[PBEsol] ZrNi₄Zn [F4̄3m, #216]: electron-phonon mass enhancement parameter λ = 0.228, electron mean free path at 300 K = 5.316 nm
[HSE06] ordered Cs₁.₅Rb₀.₅Te [P4̄m2, #115], +0.75% biaxial strain parallel to (001): atomic volume = 58.6 Å³ per atom
[HSE06] KCoO2 [P4/nmm], -2% biaxial strain in the (001) plane (remark: not the ground state): lattice parameter a = 3.730 Å, c-axis length = 8.159 Å, crystal density = 3.805 g/cm3, nearest-neighbor distance averaged over all atoms = 2.031 Å, d_min(O–first shell) = 1.724 Å, maximum distance from O to its first-shell neighbors = 2.017 Å [lab value: unstrained KCoO2 (P4/nmm): a = 3.811, c = 7.908 Å (powder diffraction); unstrained KCoO2 (tetragonal, P4/nmm): density = 3.65 g/cm³ (powder, directly measured, not X-ray density)]
[LDA] Nb₂C [P3̄m1, #164] (remark: without LO-TO splitting): maximum zone-center phonon frequency (no LO-TO splitting) = 639 cm^-1
[HSE06] Ti₃Si [Pm3̄m, #221]: calculated Eg = 0.00 eV
[HSE06] CuPd₂In₃ [P4/mmm, #123]: calculated Eg = 0.00 eV
[HSE06] hcp In [P63/mmc], started as Cmcm: average DOS within approximately ±0.2 eV of the Fermi level = 0.394 states/eV per atom, mean Fermi velocity ⟨vF⟩ = 15.47 10⁵ m/s
[SCAN] ordered PbS₀.₂Se₀.₈ [I4/mmm, #139]: electron band mass = 0.15 mₑ
[PBEsol] FeGaSi [F4̄3m, #216]: bulk modulus B = 156 GPa
[r2SCAN] NbNi6Ge [P-6m2]: atomic volume = 11.5 Å³ per atom
[r2SCAN] C54 TiSi2 [Fddd], +1.2% uniaxial strain along [001]: maximum distance from Ti to its first-shell neighbors = 2.778 Å, mean lateral strain ε_lat = -0.174 %
[r2SCAN+rVV10+SOC] LuInS₂ [R3m, #160]: atomic volume = 24.1 Å³ per atom
[HSE06] ordered CdS₀.₂₅Se₀.₇₅ [Pmn2₁, #31], at 6 GPa (remark: without LO-TO splitting): maximum zone-center phonon frequency (no LO-TO splitting) = 306 cm^-1
[HSE06] Hf₃Te₂Se [R32, #155]: atomic volume = 21.9 Å³ per atom
[rSCAN] MgMn₄Sn [F4̄3m, #216] (remark: doubtful: it includes the strain energy of another functional's geometry): ΔHf = 0.50 eV per atom
[PBE0-1/3+SOC] Pt2Ge2TeS [P21], at 20 GPa: calculated minimum direct energy gap = 2.367 eV
[SOGGA11] TaMo₅ [C2/m, #12]: atomic volume = 16.0 Å³ per atom
[PBEsol] K3Sc3Se2STe3 [Cm], +1.6% uniaxial strain along [100], other dimensions held: min. optical phonon freq. at Γ (imag. as negative) = 79.40 cm^-1
[HSE06+D3(BJ)] VMoNbS₆ [Cm, #8]: ΔHf = -1.15 eV per atom
[HSE06] Ta8In [I4/mmm], on the lattice of Ta8Al: calculated Eg = 0.00 eV
[rSCAN] LaPd₂Sn [R3̄m, #166]: calculated Eg = 0.00 eV
[HSE06] Ba3Zn2P4 [C2/m]: calculated Eg = 0.22 eV
[HSE06] ordered Mg₀.₅Cd₀.₅S [Cm, #8]: ΔHf = -1.18 eV per atom
[MACE-MPA-0 (machine-learned potential)] Y₂RuNiZn [Imm2, #44], -1% biaxial strain parallel to (001) (remark: without LO-TO splitting): maximum zone-center phonon frequency (no LO-TO splitting) = 193 cm^-1